First-principles data

crystal  symmetry  system  functional  result  lab value
Tl4SeCl2  #122  -  r2SCAN+rVV10  volume 30 Å³ per atom  -
V2Ta3Rb3O14  #157  -  a switching path (energies and Berry phases in r2SCAN)  intrinsic coercive field 15.9 MV/cm  -
In2HgNa  #123  -  r²SCAN  net magnetization 0.0 μ_B/atom  -
NbNaO3  #167  -  r2SCAN+rVV10  volume 12 Å³ per atom  NbNaO3 (Pbcm): volume 11.88 Å³/atom (diffraction)
TaBeB  Pnma  -  r²SCAN  net magnetization 0.0 μ_B/atom  -
TeSe  P3221  -  an optimally tuned hybrid (PBE-based)  tuned SR EXX fraction 23.4 %; position variance ⟨r²⟩ − ⟨r⟩² of the tuning Wannier function 3.78 Å²  -
AlMg2LiS4  #82  -  LDA  1/α at 30.4 nm (TDDFT) 420.9 nm; 1/α at 58.4 nm (TDDFT) 27.9 nm; TDDFT reflectance at 30.4 nm 0.11 %; TDDFT reflectance at 58.4 nm 4.3 %; ratio of the absorption depth at 30.4 nm to that at 58.4 nm 15.1  -
Al2Pt2Sr  #139  wavelength: 633, thickness: 10  PBEsol  mean absorption cross section per unit volume of a small sphere in water at wavelengths from 700 to 1350 nm 4.3 μm² per μm³; average interband ε2 from 800 to 2500 nm 31.8  -
double perovskite InBa2SbO6  -  -  r²SCAN  static dielectric constant ε0 18  InBa2SbO6 (tetragonal): static permittivity 15.2 (at 1 MHz)
RhGaO3  #160  -  r²SCAN  net magnetization 0.0 μ_B/atom  -
demicheleite-(Br) (BiSBr)  #62  -  G0W0 with spin-orbit coupling  computed band-gap energy 2.2 eV  band gap 1.88 eV (SbSI type)
PtBa8  #139  -  r²SCAN  enthalpy of formation -0.2 eV per atom  -
defect chalcopyrite Ga2CdS4  #82  -  HSE06  computed band-gap energy 3.3 eV  band gap 3.44 eV (single crystal, photoelectric measurements)
Be(OH)F  Pmn21  -  HSE06  computed lowest direct bandgap 9.56 eV; mass density 2.57 g cm⁻³; formation energy ΔEcp relative to the most competing phases 94 meV atom⁻¹  -
SbB2H6Br3  Cm  -  r2SCAN+rVV10  volume 18 Å³ per atom  -
Ca3BN3  P4/mmm  -  r²SCAN  effective mass of electrons 0.42 m_0  -
Th2CuTe6  #6  -  r2SCAN+rVV10  plasma frequency anisotropy ωp,max/ωp,mid 22.1  -
ScOBr  #63  -  r2SCAN+D4  enthalpy of formation -3.1 eV per atom  -
BeNiHf2Si2  #187  -  r²SCAN  solar-weighted absorptance of a planar surface 48 %; plasmonic quality factor −ε1/ε2 at 633 nm 0.00; reflectivity R(λ = 633 nm) 42 %  -
CCl4  #215  -  optB86b-vdW  computed band-gap energy 3.6 eV  -
Lu2CI2  #166  -  HSE06  computed band-gap energy 1.1 eV  -
Ba5CaC12O12N12  P-1  -  r2SCAN+rVV10  enthalpy of formation -1.4 eV per atom  -
GeSi2O6  C2  -  r²SCAN  electronic contribution to the dielectric constant 2.54; minimum optical vibrational frequency 128 1/cm; max. Gamma-point phonon frequency (incl. LO/TO splitting) 1197 1/cm; 1/ε∞ − 1/ε_0 0.190  -
GaMgI3  #148  -  an optimally tuned hybrid with spin-orbit coupling  computed band-gap energy 3.8 eV  -